DFT results

compound; space group; system; theory; remark; result; experiment
Pb2HfNbO6; P4/mmm; biaxial ε∥ = +2.25%, (100) plane; PBE; -; "E(ε) − E(0) 14.11 meV per atom; mean in-plane stress (negative in compression) 6.856 GPa"; -
ZrS2 (zirconium disulfide); Pa-3; -; r2SCAN; doubtful: it includes the strain energy of another functional's geometry; energy difference ΔE with respect to the Fm-3m phase -31.55 meV per atom; -
ordered Al0.25Ga0.75Sb; P-43m; -; PBE; -; "a 6.218 Å; mass per unit volume 4.996 g/cm^3; avg. NN distance rNN 2.692 Å; shortest Sb–X distance (X in the first shell) 2.692 Å; distance from Sb to its farthest first-shell neighbor 2.694 Å"; -
GaP (gallium phosphide); R-3m; -; GFN1-xTB (tight binding); -; "Hill shear modulus 33.53 GPa; VRH Young's modulus 84.53 GPa; energy relative to zinc blende 151.1 meV per atom; VRH Poisson's ratio 0.261; estimated Vickers hardness (empirical correlation) 5.063 GPa; polycrystalline longitudinal sound velocity 5.402 km/s"; "GaP (F-43m): shear modulus = 56.5 GPa, Young's modulus = 140 GPa, Poisson's ratio = 0.31 (single crystal), longitudinal speed of sound = 6.32 km/s (298 K); GaP (zinc-blende, F-43m): Knoop hardness = 950 kgf/mm²"
pyrite titanium dioxide; -; -; GFN1-xTB (tight binding); -; K0 158 GPa; TiO2 (tetragonal): bulk modulus = 210.2 GPa (single crystal, 293 K, Reuss value from single-crystal elastic constants)
ordered Cd0.5Zn0.5Te; P3m1; ε_[11-20] = -3%, uniaxial; bond-order (force field); without LO-TO splitting; highest optical phonon frequency at Γ 229 cm-1; -
Sc2TiBiO6; R3; -; PBEsol; -; net magnetization 0.10 μB per atom; -
rutile WO2; P42/mnm; -; revTPSS; -; cell volume per atom 11.2 Å3/atom; WO2 (P21/c): volume = 11.09 Å³/atom (diffraction)
wurtzite aluminum nitride; P6_3mc; ε_[11-20] = -3%, uniaxial; SevenNet-l3i5 (machine-learned potential); -; "E(ε) − E(0) 9.584 meV per atom; axial stress under uniaxial loading (tensile positive) -9.830 GPa"; -
kyanite (Al2SiO5); P-1; -1.5% uniaxial strain along [001]; PBEsol; -; "harmonic average of the effective mass of holes over crystal directions 2.450 m₀; E(ε) − E(0) 2.091 meV per atom; axial stress under uniaxial loading (tensile positive) -4.546 GPa"; -
beta-cobalt; -; -; r2SCAN; -; K0 218 GPa; bulk modulus = 182 GPa (300 K)
BaCoF4; Cmc2_1; +1% biaxial strain parallel to (001), zero out-of-plane strain; MACE-MPA-0 (machine-learned potential); -; "E(ε) − E(0) 1.155 meV per atom; mean in-plane stress (negative in compression) 1.115 GPa"; -
Sr2TiRuO6; I4/m; biaxial ε∥ = -0.5%, (100) plane; PBE; -; "mean density of states in a window of roughly ±0.2 eV centred on EF 0.579 states/eV per atom; E(ε) − E(0) 0.671 meV per atom; mean in-plane stress (negative in compression) -1.630 GPa"; -
ordered SrZr0.5Ti0.5O3; P4/mmm; -; PBEsol; -; "a 5.664 Å; c-axis length 4.041 Å; mass per unit volume 5.255 g/cm^3; avg. NN distance rNN 2.142 Å"; -
GeBiSb3Te7; P3m1; -; SCAN; -; calculated bandgap energy 0.18 eV; -
W3Pd8Ni12Si6; Fm-3m; -; PBE; -; formation energy from the elements -0.20 eV atom⁻¹; -
ZnSe2 (zinc diselenide); P6_3/mmc; -; PET-MAD-S 1.6 (machine-learned potential); doubtful: it includes the strain energy of another functional's geometry; formation energy from the elements -0.10 eV atom⁻¹; -
V2WMoTe8; P3m1; -; rev-vdW-DF2; -; calculated bandgap energy 0.00 eV; -
ordered Hf0.5Ti0.5O2; I-4m2; external pressure of 5 GPa; PBE+U; -; cell volume per atom 12.9 Å3/atom; -
BiSb3S6; -; sheet, +1.6% biaxial strain in its plane; LDA; -; calculated minimum direct band gap 1.007 eV; -
2H-WSe2; P63/mmc; +2.4% biaxial strain in the (0001) plane; PBE+D3(BJ); -; strain component in the direction normal to (0001) -0.894 %; -
HfSSe; P2/m; uniaxial [001] strain of +1%, laterally clamped; PBE+D3(BJ); -; "avg. NN distance rNN 2.585 Å; shortest S–X distance (X in the first shell) 2.546 Å; distance from S to its farthest first-shell neighbor 2.547 Å"; -
Ba2LaFe3O9; P-3m1; external pressure of 2.5 GPa; LDA; -; net magnetization 0.62 μB per atom; -
AgMo7; Im-3m; -; PBE; -; calculated bandgap energy 0.00 eV; -
Li2ErIn; Fm-3m; -; PBE; -; "spin polarisation near the Fermi level -78.04 %; highest spin moment of any atom 2.479 μB"; -
ordered NaTa0.5Nb0.5O3; R3; -; MACE-MPA-0 (machine-learned potential); without LO-TO splitting; highest optical phonon frequency at Γ 906 cm-1; -
melonite (nickel ditelluride); -; biaxial ε∥ = -2%, (0001) plane; PBE+D3(BJ); doubtful: the average over energy may be far from the value at the Fermi level itself, and can even change the other way; mean density of states in a window of roughly ±0.2 eV centred on EF 0.552 states/eV per atom; -
IrCo2RuSi4; Pm; -; PBE; -; mean density of states in a window of roughly ±0.2 eV centred on EF 0.370 states/eV per atom; -
InAlO3; C2/m; -; MACE-MPA-0+D3(BJ) (machine-learned potential); without LO-TO splitting; highest optical phonon frequency at Γ 768 cm-1; -
LaTiO3 (lanthanum titanium trioxide); P3m1; -; PBE; -; cell volume per atom 13.5 Å3/atom; LaTiO3 (Pm-3m): volume = 12.05 Å³/atom (diffraction)
Sr2TiNbO6; I4/m; +3% biaxial strain in the (001) plane; BLYP; -; cell volume per atom 13.7 Å3/atom; -
ordered In1.5Ga0.5O3; R3; -; RPBE; doubtful: it includes the strain energy of another functional's geometry; formation energy from the elements -1.41 eV atom⁻¹; -